With r²SCAN, we obtain for Ge1 Na2 O6 Rh2 (space group C2/m, #12) a r2SCAN gap without the coupling of 2.18 eV.
Calculations on C14H16O2 (space group P-1) with r²SCAN yield a r2SCAN gap without the coupling of 4.74 eV.
Calculations on ordered KMg$_{0.5}$Cd$_{0.5}$As (space group P-4m2, #115) with r²SCAN yield a r2SCAN gap without the coupling of 1.08 eV.
Calculations on hexaborane(10) (B$_6$H$_{10}$) (space group Cmc2$_1$, #36) with r²SCAN yield a r2SCAN gap without the coupling of 4.02 eV.
Calculations on Br1 I1 Nb1 O1 (space group C2, #5) with r²SCAN yield a r2SCAN gap without the coupling of 0.97 eV.
With r²SCAN, we obtain for Br2 Ca1 I2 In2 (space group C2/m, #12) a r2SCAN gap without the coupling of 2.88 eV.
With r²SCAN, we obtain for O5 Rb2 Si1 Zr1 (space group Pnma, #62) a r2SCAN gap without the coupling of 4.24 eV.
With r²SCAN, we obtain for gamma-gallium(II) selenide a r2SCAN gap without the coupling of 1.46 eV. Experiment gives it a band gap of 2.0 eV.
Calculations on Al1 Ba2 Sb1 Te5 (space group Cmc2$_1$, #36) with r²SCAN yield a r2SCAN gap without the coupling of 1.23 eV.
With r²SCAN, we obtain for B2 Ba2 Mg1 O6 (space group R-3m, #166) a r2SCAN gap without the coupling of 5.60 eV.
Calculations on Al2 S1 Si1 (space group I-42d, #122) with r²SCAN yield a r2SCAN gap without the coupling of 1.42 eV.
Calculations on Bi2 Mo1 O6 (space group I-42m, #121) with r²SCAN yield a r2SCAN gap without the coupling of 3.19 eV. When Bi2 Mo1 O6 (Pca21) is measured, the band gap is 2.7 eV (approximate value).
With r²SCAN, we obtain for ordered CdI$_{1.5}$Br$_{0.5}$ (space group Pmm2, #25) a r2SCAN gap without the coupling of 2.47 eV.
With r²SCAN, we obtain for C$_{18}$H$_8$S$_6$ (space group P2$_1$/c, #14) a r2SCAN gap without the coupling of 1.73 eV.
Calculations on C$_{20}$H$_{26}$O$_{16}$Zn$_2$ (space group P-1, #2) with r²SCAN yield a r2SCAN gap without the coupling of 2.93 eV.
Calculations on Ir1 Nb2 Rh1 Sn2 (space group Pm, #6) with r²SCAN yield a r2SCAN gap without the coupling of 0.82 eV.
With r²SCAN, we obtain for C$_8$H$_{16}$Br$_4$S$_2$Te (space group P2$_1$/c, #14) a r2SCAN gap without the coupling of 2.17 eV.
Calculations on At1 Br5 Cs6 (space group C2/m, #12) with r²SCAN yield a r2SCAN gap without the coupling of 4.35 eV.
Calculations on As5 I1 Te7 (space group Cm, #8) with r²SCAN yield a r2SCAN gap without the coupling of 0.36 eV.
With r²SCAN, we obtain for La3NSe3 (space group Pnma) a r2SCAN gap without the coupling of 1.52 eV.
Calculations on barium monoaluminate (BaAl$_2$O$_4$) (space group Ama2, #40) with r²SCAN yield a r2SCAN gap without the coupling of 4.54 eV. In experiments on BaAl2O4 (P63), the optical gap is 6.5 eV (roughly, at 10 K, by ultraviolet excitation spectroscopy, on a powder).
Calculations on C$_{11}$H$_9$ClN$_2$O$_2$ (space group P-1, #2) with r²SCAN yield a r2SCAN gap without the coupling of 3.19 eV.
With r²SCAN, we obtain for Bi2 Ga1 K3 (space group Ibam, #72) a r2SCAN gap without the coupling of 0.49 eV.
Calculations on strontium nickelate (SrNiO$_3$) (space group P6$_3$mc, #186) with r²SCAN yield a r2SCAN gap without the coupling of 1.72 eV.